First-principles data

Calculations on ordered InP$_{0.8}$As$_{0.2}$ [I$\bar{4}$m2, tetragonal] with AM05 yield a calculated band gap of 0.34 eV.

As measured, unstrained Se1 Zn1 (phase not stated) has a band gap of 2.7 eV (300 K, direct; zincblende and wurtzite not distinguished). Calculations on Se1 Zn1 [P6$_3$mc, hexagonal] (constrained to the ZnS lattice) with DD-r2SCANH yield a calculated band gap of 3.59 eV.

As measured, unstrained RuAl2 (Fddd) has a band gap of 0.3 eV (polycrystal, 95% dense, Arrhenius fit of resistivity above 500 K). With PBEsol, we obtain for RuAl2 [I4/mmm] (-0.75% uniaxial strain along [110]) a calculated band gap of 0.00 eV.

Calculations on ordered Sr$_{0.5}$Ca$_{0.5}$O$_2$ [C2/m, monoclinic] with GW (G0W0@r2SCAN) yield a calculated band gap of 5.40 eV.

Calculations on Cu4 Mo1 [R$\bar{3}$m, rhombohedral] with WC yield a calculated band gap of 0.00 eV.

With HISS, we obtain for Ag1 Au1 Ba2 Sb2 [Pc, monoclinic] a calculated band gap of 0.53 eV.

With HSE06, we obtain for Ir1 Ru1 Si2 Zr1 [I$\bar{4}$m2, tetragonal] a calculated band gap of 0.00 eV.

In experiments on Bi1 Sb1 Se2 Te1 (tetradymite solid solution, R-3m) at ambient pressure, the band gap is 0.3 eV (77 K, scanning tunneling spectroscopy). With HSE06+D3(BJ), we obtain for Bi1 Sb1 Se2 Te1 [P2$_1$/m, monoclinic] (at 3 GPa) a calculated band gap of 0.51 eV.

Calculations on C1 In1 Sc1 [R$\bar{3}$m, rhombohedral] (constrained to the ScInO lattice) with HSE06 yield a calculated band gap of 0.00 eV.

With PBEsol+D3, we obtain for B2 C2 Sr1 [I4/mcm, tetragonal] a calculated band gap of 0.29 eV.

With r2SCAN, we obtain for Sn6O [P-31m] a calculated band gap of 0.00 eV.

With PBEsol, we obtain for Al3 As2 In1 P2 [P$\bar{4}$m2, tetragonal] a calculated band gap of 1.21 eV.